Calculations on In5Cl9 in R-3c (at 3 GPa) with vdW-DF2 (remark: doubtful) yield a directionally averaged hole effective mass (harmonic mean) of 1.901 m_e.
Calculations on monoclinic BiSbS3 in C2 (+2.4% (100) biaxial strain) with hybrid DFT (HSE06) yield a theoretical direct gap Eg,dir of 2.174 eV.
In the lab, AuZr3 (Pm-3n) shows a volume of 20.64 Å³/atom (diffraction). With DFT (LDA), we obtain for A15 AuZr3 a volume of 19.7 Å^3/atom.
With r2SCAN+SOC, we obtain for orthorhombic NbTiGe2 in Amm2 (-0.75% (100) biaxial strain) (remark: doubtful: it includes the strain energy of another functional's geometry) an energy difference ΔE with respect to the unstrained lattice of 5.081 meV per atom.
With DFT (LDA), we obtain for InGa2AlO6 in R3 (R3 order with 23% unlike pairs) a theoretical Eg of 2.60 eV.
Calculations on L12 PdNi3 with PET-OMat-S (machine-learned potential) (remark: without LO-TO splitting) yield a highest optical phonon frequency at Γ of 264 cm-1.
Experimentally, Ni2Fe (alloy, Fm-3m) has a saturation moment per atom of 1.444 μB (2 K, SQUID). With DFT-PBE, we obtain for orthorhombic Ni2Fe in Cmmm a magnetization M of 1.37 Bohr magnetons per atom.
With DFT-PBEsol, we obtain for Na3AsS4 in I-43m (on the lattice of Na3PS4) a theoretical direct gap Eg,dir of 1.343 eV.